With r2SCAN+rVV10, we obtain for Co2 Th1 (No. 191) a maximum on-site magnetic moment of 1.66 Bohr magnetons, a magnetization of 0.00 T, a spin polarization ratio at the Fermi energy (absolute value) of 0.00 % and an energy gain of the FM state over the most stable alternative spin configuration of -31 meV per magnetic atom. With DFT (r2SCAN), we obtain for Co3 Ni2 Pt1 (No. 2) a maximum on-site magnetic moment of 2.04 Bohr magnetons, a magnetization of 1.26 T, a spin polarization ratio at the Fermi energy (absolute value) of 68 % and an energy gain of the FM state over the most stable alternative spin configuration of 35 meV per magnetic atom. Calculations on As4 Co4 Fe1 (No. 87) with DFT (r2SCAN) yield a maximum on-site magnetic moment of 3.17 Bohr magnetons, a magnetization of 0.70 T, a spin polarization ratio at the Fermi energy (absolute value) of 100 % and an energy gain of the FM state over the most stable alternative spin configuration of 6 meV per magnetic atom. Calculations on La21Ga20 (Cmmm) with r2SCAN+rVV10 (remark: the magnetic order is undecided) yield a maximum on-site magnetic moment of 0.18 Bohr magnetons, a magnetization of 0.04 T and a spin polarization ratio at the Fermi energy (absolute value) of 32 %. With DFT (r2SCAN), we obtain for Na2 O3 V1 (No. 36) (remark: the magnetic order is undecided) a maximum on-site magnetic moment of 0.73 Bohr magnetons, a magnetization of 0.14 T and an energy gain of the FM state over the most stable alternative spin configuration of 0.0 meV per magnetic atom. Calculations on Hf1 Mo1 O6 Ta1 (No. 163) with r2SCAN+U+rVV10 yield a maximum on-site magnetic moment of 1.71 Bohr magnetons, a magnetization of 0.00 T and an energy gain of the FM state over the most stable alternative spin configuration of -6.4 meV per magnetic atom. With DFT (r2SCAN), we obtain for Ni4 Ru1 Y1 (No. 65) a maximum on-site magnetic moment of 1.09 Bohr magnetons, a magnetization of 0.43 T, a spin polarization ratio at the Fermi energy (absolute value) of 37 % and an energy gain of the FM state over the most stable alternative spin configuration of 28 meV per magnetic atom. Calculations on RbGdHfO4 (P-421m) with DFT (r2SCAN) (remark: the magnetic order is undecided) yield a maximum on-site magnetic moment of 6.82 Bohr magnetons, a magnetization of 0.00 T and an energy gain of the FM state over the most stable alternative spin configuration of -1 meV per magnetic atom. Calculations on Fe1 Ga1 Ni1 (No. 216) with DFT (r2SCAN) yield a maximum on-site magnetic moment of 2.99 Bohr magnetons, a magnetization of 0.83 T, a spin polarization ratio at the Fermi energy (absolute value) of 100 % and an energy gain of the FM state over the most stable alternative spin configuration of 254 meV per magnetic atom. With DFT (r2SCAN), we obtain for La5 Nb2 O12 (No. 12) a maximum on-site magnetic moment of 0.20 Bohr magnetons, a magnetization of 0.00 T and an energy gain of the FM state over the most stable alternative spin configuration of -4 meV per magnetic atom. Calculations on As4 Li3 O12 (No. 2) with r2SCAN+rVV10 (remark: the magnetic order is undecided) yield a maximum on-site magnetic moment of 0.40 Bohr magnetons, a magnetization of 0.06 T and an energy gain of the FM state over the most stable alternative spin configuration of 0.0 meV per magnetic atom. With r2SCAN+rVV10, we obtain for Li16 S11 V3 (No. 166) a maximum on-site magnetic moment of 2.37 Bohr magnetons, a magnetization of 0.00 T and an energy gain of the FM state over the most stable alternative spin configuration of -215 meV per magnetic atom. With DFT (r2SCAN), we obtain for Li1 Nb6 O12 (No. 2) (remark: the magnetic order is undecided) a maximum on-site magnetic moment of 0.09 Bohr magnetons, a magnetization of 0.01 T, a spin polarization ratio at the Fermi energy (absolute value) of 8 % and an energy gain of the FM state over the most stable alternative spin configuration of 2 meV per magnetic atom. With DFT (r2SCAN), we obtain for Be2 Co1 (No. 65) a maximum on-site magnetic moment of 0.61 Bohr magnetons, a magnetization of 0.00 T, a spin polarization ratio at the Fermi energy (absolute value) of 0.00 % and an energy gain of the FM state over the most stable alternative spin configuration of -7 meV per magnetic atom. With DFT (r2SCAN), we obtain for Ni1 Pt1 (No. 166) a maximum on-site magnetic moment of 1.02 Bohr magnetons, a magnetization of 0.50 T, a spin polarization ratio at the Fermi energy (absolute value) of 41 % and an energy gain of the FM state over the most stable alternative spin configuration of 115 meV per magnetic atom. As measured, Ni0.5Pt0.5 (alloy, Fm-3m) has an ordered moment of 0.28 μB (for Ni, magnetic diffuse neutron scattering). As measured, Ni1 Pt1 (disordered, Fm-3m) has a saturation moment per atom of 0.25 μB (disordered, vibrating sample magnetometer). With DFT (r2SCAN), we obtain for Co1 P1 V1 (No. 189) a maximum on-site magnetic moment of 1.13 Bohr magnetons, a magnetization of 0.00 T, a spin polarization ratio at the Fermi energy (absolute value) of 0.00 % and an energy gain of the FM state over the most stable alternative spin configuration of -13 meV per magnetic atom.